Calculated properties

Pt3HgO6 (Cmmm) by HSE06@PBE → computed direct band gap 1.047 eV
Pb5S2SeTe2 (I4mm) by MACE-MPA-0 (machine-learned potential) → mean atomic volume 32 Å³ per atom
B1 HfN by PW91 → DOS at the Fermi level 0.310 states/eV per atom, mean Fermi velocity ⟨v_F⟩ 10.83 10⁵ m/s
Hf2TiO6 (P-3m1) by DFT (PBEsol) → mean atomic volume 10 Å³ per atom
NiAs-type RhBi by DFT (PBEsol) (remark: doubtful: differences from other cells or methods may come from unequal k-meshes, smearings or other settings; without LO-TO splitting) → highest-frequency Γ mode without LO–TO splitting 184 cm⁻¹
NiSi2 (Fm-3m), at 1.5 GPa by DFT (PBE) → density of electronic states g(E) within roughly 0.2 eV on either side of the Fermi level 0.296 states/eV per atom, mean Fermi velocity ⟨v_F⟩ 6.857 10⁵ m/s
ZrTiN2 (P4/mmm), P = 1.5 GPa by DFT (PBE) → density of electronic states g(E) within roughly 0.2 eV on either side of the Fermi level 0.429 states/eV per atom, mean Fermi velocity ⟨v_F⟩ 7.085 10⁵ m/s
WMoTe4 (P-6m2), P = 4 GPa by hybrid DFT (HSE06) → computed direct band gap 1.296 eV
Nb3TaO8 (C222), P = 16 GPa by DFT (r2SCAN) → maximum first-shell bond length around oxygen 2.169 Å, volume strain ε_V -7.761 %
HfTaCSi (R3m) by SevenNet-l3i5 (machine-learned potential) → bulk modulus B_0 172 GPa
ZrNb5N6 (R32), biaxially strained by +4.5% in the (10-10) plane, cell otherwise fixed by DFT (r2SCAN) (remark: doubtful: the average over energy may be far from the value at the Fermi level itself, and can even change the other way) → density of electronic states g(E) within roughly 0.4 eV on either side of the Fermi level 0.295 states/eV per atom
MgZnAl4O8 (F-43m) by MACE-MPA-0+D3(BJ) (machine-learned potential) → arithmetic mean of the Voigt and Reuss shear moduli 101.4 GPa, Hill-averaged Young's modulus 261.0 GPa, elastic tensor component C11 289.2 GPa, elastic tensor component C12 161.3 GPa, elastic tensor component C44 138.2 GPa
CuAgO (F-43m) by SevenNet-0 (machine-learned potential) → E_form 0.2 eV atom⁻¹
L12 Ni3Pd by DFT (PBEsol) (remark: doubtful) → mean Fermi velocity ⟨v_F⟩ 2.340 10⁵ m/s
GeO, sheet by DFT (PBE) → computed E_g 3.0 eV
Al4PAs3 (Cm), -1.5% biaxial strain in the (001) plane by GFN1-xTB (tight binding) → energy relative to the unstrained structure 3.402 meV atom⁻¹, average in-plane stress (σ_xx + σ_yy)/2 (tensile > 0) -1.709 GPa
AgAlTe2 (R3m) by MACE-MPA-0 (machine-learned potential) → arithmetic mean of the Voigt and Reuss shear moduli 8.64 GPa, Hill-averaged Young's modulus 23.97 GPa, elastic tensor component C11 45.05 GPa, elastic tensor component C12 28.58 GPa, elastic tensor component C13 27.03 GPa, elastic tensor component C33 66.41 GPa
InS (I4/mcm), -0.75% uniaxial strain along [110] by revPBE+D3 → mean atomic volume 26 Å³ per atom; vs experimental value: unstrained InS (Pnnm): volume 23.29 Å³/atom (diffraction)
CdAs2O6 (P-31m), +2% (0001) biaxial strain by DFT (PBEsol) → energy relative to the unstrained structure 10.49 meV atom⁻¹, average in-plane stress (σ_xx + σ_yy)/2 (tensile > 0) 7.612 GPa
TiSn3O8 (Immm), -4.5% uniaxial strain along [100] by PET-MAD-S 1.6 (machine-learned potential) → energy relative to the unstrained structure 26.64 meV atom⁻¹, uniaxial stress (tension positive) -16.50 GPa
body-centered cubic Ti by CHGNet 0.3.0 (machine-learned potential) → mean atomic volume 17 Å³ per atom; vs experimental value: volume 17.68 Å³/atom (298 K, diffraction)
MgNiTi4O8 (F-43m) by MACE-MPA-0 (machine-learned potential) → mean atomic volume 11 Å³ per atom
BiRuO3 (R3c) by CHGNet 0.3.0 (machine-learned potential) (remark: doubtful: it relaxed to a cell whose proportions differ from the given one's by over 8%) → elastic tensor component C44 30.73 GPa, isotropic Poisson ratio (VRH) 0.417, isotropic aggregate V_P 4.102 km/s, isotropic aggregate V_S 1.551 km/s, Debye temperature from elastic wave velocities 223.8 K
Bi5SbSeTe8, sheet, biaxial in-plane strain ε = +1% by DFT (PBEsol) → ionization potential 5.3 eV